At the r²SCAN+rVV10 level, NaCl-type cadmium(II) telluride (remark: has imaginary modes; without LO-TO splitting) shows a highest-frequency Γ mode without LO–TO splitting of 78 1/cm. Measurements on CdTe (F-43m) find a highest zone-centre phonon of 141 cm⁻¹ (Raman scattering).

At the r²SCAN+U level, Ni2V2O7 (nickel(II) pyrovanadate) (C2/m) (remark: without LO-TO splitting) shows a highest-frequency Γ mode without LO–TO splitting of 923 1/cm.

According to r²SCAN+U, VTiY2O6 (P2_1/c) (remark: without LO-TO splitting) has a highest-frequency Γ mode without LO–TO splitting of 654 1/cm.

At the r2SCAN meta-GGA level, Zn4SeS3 (P-43m) (remark: without LO-TO splitting) shows a highest-frequency Γ mode without LO–TO splitting of 312 1/cm.

At the r2SCAN meta-GGA level, La2MgTiO6 (lanthanum magnesium titanate) (R-3) (remark: has imaginary modes; without LO-TO splitting) shows a highest-frequency Γ mode without LO–TO splitting of 729 1/cm. As measured, La2MgTiO6 (P21/c) has a highest zone-centre phonon of 722.2 cm⁻¹ (powder, Raman).

At the r2SCAN meta-GGA level, Hg5O4Br2 (Ibam) (remark: without LO-TO splitting) shows a highest-frequency Γ mode without LO–TO splitting of 575 1/cm.

According to r2SCAN meta-GGA, Ca3P6O6N8 (P-3) (remark: without LO-TO splitting) has a highest-frequency Γ mode without LO–TO splitting of 1240 1/cm.

According to r2SCAN meta-GGA, GeTa2O6 (Cc) (remark: without LO-TO splitting) has a highest-frequency Γ mode without LO–TO splitting of 936 1/cm.

At the r2SCAN meta-GGA level, NbGaF6 (R-3) (remark: has imaginary modes; without LO-TO splitting) shows a highest-frequency Γ mode without LO–TO splitting of 660 1/cm.

According to r²SCAN+U, Ca2CrVO6 (P21/c) (remark: without LO-TO splitting) has a highest-frequency Γ mode without LO–TO splitting of 777 1/cm.

At the r2SCAN meta-GGA level, Zn4RbP3 (P4/mmm) (remark: without LO-TO splitting) shows a highest-frequency Γ mode without LO–TO splitting of 320 1/cm.

At the r²SCAN+rVV10 level, GeSb (germanium antimonide) (C2/m) (remark: without LO-TO splitting) shows a highest-frequency Γ mode without LO–TO splitting of 278 1/cm.

According to r2SCAN meta-GGA, Ni2SrP2 (I4/mmm) (remark: without LO-TO splitting) has a highest-frequency Γ mode without LO–TO splitting of 333 1/cm.

At the r2SCAN meta-GGA level, Ba2Zn7F18 (P-1) (remark: without LO-TO splitting) shows a highest-frequency Γ mode without LO–TO splitting of 516 1/cm.

At the r²SCAN+U level, VMnO4 (Imma) (remark: without LO-TO splitting) shows a highest-frequency Γ mode without LO–TO splitting of 885 1/cm.

At the r²SCAN+U level, FeCo2F8 (Fmm2) (remark: has imaginary modes; without LO-TO splitting) shows a highest-frequency Γ mode without LO–TO splitting of 572 1/cm.